According to LDA, Ho$_{2}$Ba$_{3}$O$_{6}$ (R-3c) (compare: mixture) (remark: 4f levels left out) has a volume in LDA of 16.67 Å³ per atom and a formation energy in LDA of -3.356 eV per atom.
According to r2SCAN, Mo$_{2}$GaNaO$_{8}$ (P-3m1) has an energy of formation of -2.12 eV/atom.
According to r2SCAN, Sc2Cl3 (C2/m) has an electronic permittivity by r2SCAN of 7.07.
At the r2SCAN level, SnPt$_{2}$YSi (P4/nmm) shows a volume of 19.2 Å³/atom.
According to HSE06, Pd$_{2}$AgRbF$_{6}$ (R32) has an energy of formation of -1.64 eV/atom.
At the rev-vdW-DF2 level, K$_{2}$GeBr$_{6}$ (Fm-3m) shows a density of 3.82 g/cm³.
At the PBE level, PdMnSi (P-62m) shows a volume of 14.1 Å³/atom.
According to PBE, Lu$_{2}$O$_{3}$ (R-3c) (no spin) has a volume of 13.9 Å³/atom. In the lab, Lu2O3 (I213) shows a volume of 13.94 Å³/atom (diffraction).